HSE06 gives CsKBa2Sb2 [P-3m1] (1 + 1 superlattice) a computed energy gap of 0.87 eV.

LDA gives AgCuCoSn [#47] a computed energy gap of 0.00 eV.

HSE06+D3 gives AlGaSe₂Te [#160] (remark: doubtful) a computed energy gap of 0.88 eV.

HSE06 predicts that YBiIn₂O₆ [#164] (SL with (m, n) = (1, 1)) has a computed energy gap of 2.34 eV.

r2SCAN gives Ca2Ni3CuGe2 [P3m1] a computed energy gap of 0.00 eV.

r2SCAN gives ordered ZrSi₀.₅Ge₀.₅ [#26] (SL with (m, n) = (1, 1)) a computed energy gap of 0.00 eV.

HSE06 predicts that Y₃GaC [#221] has a computed energy gap of 0.00 eV.

PBEsol+SOC predicts that Ce2Se2BrCl [P-4m2] (1 + 1 superlattice) has a computed energy gap of 0.00 eV.

HSE06 gives ordered SnSe₀.₅S₀.₅ [#6] (SL with (m, n) = (3, 3)) a computed energy gap of 0.70 eV.

r²SCAN+D3(BJ)-ATM predicts that Ag₄SbBi [#216] has a computed energy gap of 0.00 eV.

HSE06 predicts that cubic ZrC has a computed energy gap of 0.00 eV.

HISS gives CsScO₂ [#166] a computed energy gap of 4.29 eV.

r2SCAN predicts that Hf₃Ti₃Te₄Se₂ [#155] (SL with (m, n) = (2, 2)) has a computed energy gap of 0.00 eV.

r2SCAN predicts that CaPb₂Se₃ [#71] has a computed energy gap of 1.49 eV.

LDA predicts that AgCuAlGaSe2Te2 [C2] (1 + 1 superlattice) has a computed energy gap of 0.37 eV.

LDA gives SrNiRuSi2 [I-4m2] a computed energy gap of 0.00 eV.

rSCAN gives Rb2InGaAs2H2 [P3m1] (1 + 1 superlattice) a computed energy gap of 0.64 eV.

LDA gives TaNbAu6Zn4 [P4/mmm] (1 + 1 superlattice) a computed energy gap of 0.00 eV.

SCAN predicts that ScInTe2 [P-3m1] (1 + 1 superlattice) has a computed energy gap of 0.00 eV.

HSE06 predicts that SrCuSi₂ [#63] has a computed energy gap of 0.00 eV.

r2SCAN gives Nb₅Mn [#65] a computed energy gap of 0.00 eV.

When Zr0.5Ti0.5O2 (alloy, Pbcn) is measured, the band gap is 3.65 eV (diffuse reflectance at room temperature). PBEsol+U gives ordered Zr₀.₅Ti₀.₅O₂ [#119] (SL with (m, n) = (1, 1)) a computed energy gap of 2.54 eV.

r2SCAN gives Co₄Rh [#87] a computed energy gap of 0.00 eV.

HSEsol+SOC predicts that Pd₂AlSn [#26] (SL with (m, n) = (1, 1)) has a computed energy gap of 0.00 eV.

HSE12 predicts that TaTeSe₃ [#40] has a computed energy gap of 0.00 eV.

WC predicts that ordered SnSbO₂I₀.₅Cl₀.₅ [#38] has a computed energy gap of 1.61 eV.

HSE06 predicts that In₂Au₄BiSb [#38] (SL with (m, n) = (2, 2)) has a computed energy gap of 0.00 eV.

r2SCAN predicts that PdPtSi [#129] has a computed energy gap of 0.00 eV.

r2SCAN predicts that SrAlBi₂ [#123] has a computed energy gap of 0.00 eV.

r²SCAN+D3(BJ) predicts that an isolated sheet of SiS₂ (bilayer, 180° twist, S on top of S) has a computed energy gap of 1.70 eV.

In experiments on LaVO4 (monoclinic monazite, P21/c), the band gap is 3.4 eV (powder, 300 K, diffuse reflectance). HSE06 gives tetragonal LaVO4 [I41/amd] a computed energy gap of 4.55 eV.

HISS+SOC gives a sheet of Co2AsTe2 (two layers, parallel, Te over Te) a computed energy gap of 0.00 eV.